GeS₂ (space group P2₁/c) by SCAN+rVV10 => volume per atom 23.9 Å³/atom [lab value: GeS2 (I-42d): volume 22.88 Å³/atom (diffraction)]
BaHfBi₂ (space group R3̄m) by PET-OMat-S (machine-learned potential) => polycrystalline shear modulus in the Voigt-Reuss-Hill approximation 23.60 GPa, VRH Young's modulus 60.03 GPa, C11 70.04 GPa, C12 21.78 GPa, C13 35.06 GPa, C33 73.02 GPa
Ca₂PdAu (space group Fm3̄m) by AM05 => near-Fermi-level density of states (DOS, window half-width ≈ 0.2 eV) 0.465 states/eV per atom, average electron speed at the Fermi level 6.886 10⁵ m/s
Ba₂CaScSb₂ (space group P4̄m2) by PET-MAD-S 1.6 (machine-learned potential) => volume per atom 34.8 Å³/atom
TiNbCu₃Al₃ (space group P4mm) by BEEF-vdW => near-Fermi-level density of states (DOS, window half-width ≈ 0.2 eV) 0.682 states/eV per atom
Ba₂Mg₂As₂O (space group I4/mmm) by HSE => volume per atom 23.7 Å³/atom
bridgmanite (MgSiO₃) (space group Pnma) by optB88-vdW => computed energy band gap 5.95 eV [lab value: MgSiO3 (enstatite, Pbca): band gap 8.8 eV (300 K, normal-incidence specular reflectance)]
Y₄O₄I₃Br (space group Cm) by r2SCAN+D3(BJ) => volume per atom 25.1 Å³/atom
Ca₂ZnSSe₂ (space group Cmc2₁) by MACE-MPA-0 (machine-learned potential) => ΔE_f -1.50 eV per atom
Tl₄SbPBi₂ (space group I4̄) by MVS => near-Fermi-level density of states (DOS, window half-width ≈ 0.2 eV) 0.028 states/eV per atom
YBS₃ (space group C2/m), +2.25% biaxial strain in (001), no Poisson relaxation by r²SCAN (remark: without LO-TO splitting) => top zone-centre optical mode 652 cm-1
Ti₃Sn (space group Pm3̄m), biaxially strained by +0.8% in the (001) plane by PET-OMat-S (machine-learned potential) => lowest zone-center optical phonon frequency (negative if imaginary) 143.4 cm-1